| compound | space group | case | method | remark | result | lab value |
|---|---|---|---|---|---|---|
| rhombohedral TiNbCAs | R3m | - | PBEsol | - | density 6.926 g/cm³; mean distance to the nearest neighbour 2.291 Å; lattice constant a 3.242 Å; lattice constant c 18.00 Å; mean distance from the As site to its 6 nearest neighbours 2.657 Å | - |
| B2 RuAl | Pm-3m | using the RuGa cell parameters | PBE | - | mean distance to the nearest neighbour 2.624 Å; mean distance from the Al site to its 8 nearest neighbours 2.624 Å | - |
| trigonal ordered InP0.5As0.5 | P3m1 | - | PBEsol | - | volume 26.6 Å³/atom | - |
| orthorhombic calcium lanthanum gold silicide CaLaAuSi3 | Amm2 | - | r2SCAN | doubtful | density of states within about 0.4 eV of the Fermi level 0.353 states/eV per atom | - |
| Ba3WO6 | R-3 | - | PBEsol | doubtful | hole mass (harmonic mean over directions) 3.783 m_e | - |
| θ-Al2O3 | C2/m | +1% biaxial strain in the (001) plane | PET-OMAD-S+D3(BJ) (machine-learned potential) | - | volume 9.4 Å³/atom | unstrained Al2O3 (C2/m): volume 9.37 Å³/atom (diffraction) |
| rhombohedral zirconium molybdenum nitride ZrMoN2 | R-3m | under biaxial strain of +1.5% in the (10-10) plane | PBE | doubtful | energy relative to the unstrained cell 5.752 meV/atom | - |
| Pb3ZrSn2O9 | P4/mmm | - | LDA | - | volume 13.5 Å³/atom | - |
| tetragonal ordered Mg0.5Cd0.5Te | P-4m2 | under uniaxial strain of -2.4% in the [001] direction, other dimensions fixed | PBEsol | - | energy relative to the unstrained cell 3.090 meV/atom; uniaxial stress, positive in tension -1.195 GPa | - |
| rocksalt InN | Fm-3m | - | rev-vdW-DF2 | - | Poisson's ratio (Hill average) 0.246; longitudinal speed of sound in a polycrystal 5.982 km/s; transverse speed of sound in a polycrystal 3.470 km/s; elastic Debye temperature 486.4 K | InN (P63mc): Debye temperature 660 K (calorimetric, fit over narrow temperature range, heat capacity Debye fit) |
| LaScO3 | P3m1 | - | r2SCAN | - | mean electron effective mass 1.03 m_e | - |
| orthorhombic rubidium tin oxide Rb2SnO2 | P2_12_12_1 | under biaxial strain of -0.5% in the (001) plane | PBE | without LO-TO splitting | highest zone-center phonon frequency 571 cm-1 | - |
| hexagonal Ti6AlSiC4 | P-6m2 | under biaxial strain of -0.75% in the (0001) plane | MACE-MPA-0 (machine-learned potential) | - | energy relative to the unstrained cell 1.950 meV/atom; mean in-plane stress, positive in tension -3.420 GPa | - |
| tetragonal Co-Fe-Pt-Ni compound CoFePtNi9 | P4mm | - | MACE-MPA-0 (machine-learned potential) | - | shear modulus (Hill average) 100.1 GPa; Young's modulus (Hill average) 260.2 GPa; elastic constant C11 301.1 GPa; elastic constant C12 173.5 GPa; elastic constant C13 172.5 GPa; elastic constant C33 310.5 GPa | - |
| monoclinic magnesium titanium oxide MgTiO3 | C2/m | under biaxial strain of +1.5% in the (001) plane | MACE-MPA-0+D3(BJ) (machine-learned potential) | - | volume 10.8 Å³/atom | unstrained MgTiO3 (R-3): volume 10.26 Å³/atom (diffraction) |
| orthorhombic Mn-Pt-Pd-Fe compound MnPtPd2Fe4 | Pmmm | - | MACE-MPA-0 (machine-learned potential) | without LO-TO splitting | highest zone-center phonon frequency 229 cm-1 | - |